Computed values

FePt2SbO8 (space group Cmmm, orthorhombic) / r2SCAN+U / largest atomic moment 3.98 μB / magnetisation 0.00 T / lead of parallel spins over the best other order -24 meV per magnetic atom
Na2NiHfO4 (space group P2/m, monoclinic) / r2SCAN+U / largest atomic moment 1.70 μB / magnetisation 0.00 T / lead of parallel spins over the best other order -2 meV per magnetic atom
SrLaNi2O6 (space group Fm-3m, cubic) / r2SCANh (remark: the magnetic order is undecided) / largest atomic moment 0.92 μB / magnetisation 0.11 T / lead of parallel spins over the best other order 87 meV per magnetic atom
CuCmO2 (space group P63/mmc, hexagonal) / r2SCAN+U / largest atomic moment 6.40 μB / magnetisation 0.00 T / lead of parallel spins over the best other order -24 meV per magnetic atom
MnPdO4 (space group P21212) / HSE06 hybrid DFT / largest atomic moment 2.54 μB / magnetisation 0.00 T / lead of parallel spins over the best other order -16 meV per magnetic atom
potassium monoferrite (space group Pna21, orthorhombic) / r2SCAN+U / largest atomic moment 3.68 μB / magnetisation 0.00 T / lead of parallel spins over the best other order -315 meV per magnetic atom; vs experiment: KFeO2 (Pbca): ordered moment 3.91 μB (for Fe, neutron powder diffraction)
WMo2O6 (space group P42/mnm, tetragonal) / r2SCAN+U / largest atomic moment 1.67 μB / magnetisation 0.00 T / lead of parallel spins over the best other order -66 meV per magnetic atom
Ba7Ru8O24 (space group Pm-3m, cubic) / r2SCAN meta-GGA (remark: the magnetic order is undecided) / largest atomic moment 1.25 μB / magnetisation 0.43 T / size of the spin polarisation at Fermi level 26 % / lead of parallel spins over the best other order -1 meV per magnetic atom
Ho6MgFeNi8Sb8 (space group F-43m) / r2SCAN meta-GGA (remark: 4f moments left out; the magnetic order is undecided) / largest atomic moment 3.42 μB / magnetisation 0.00 T / size of the spin polarisation at Fermi level 0.00 % / lead of parallel spins over the best other order -3 meV per magnetic atom
LiVFeGe (space group F-43m, cubic) / r2SCAN meta-GGA / largest atomic moment 1.82 μB / magnetisation 0.00 T / size of the spin polarisation at Fermi level 100 %
LaVN2 (space group I-42d, tetragonal) / r2SCAN meta-GGA (remark: the magnetic order is undecided) / largest atomic moment 0.89 μB / magnetisation 0.24 T / size of the spin polarisation at Fermi level 58 % / lead of parallel spins over the best other order 3 meV per magnetic atom
PbYMn2Te8 (space group P4mm, tetragonal) / r2SCAN+rVV10 / largest atomic moment 4.18 μB / magnetisation 0.00 T / size of the spin polarisation at Fermi level 0.00 % / lead of parallel spins over the best other order -383 meV per magnetic atom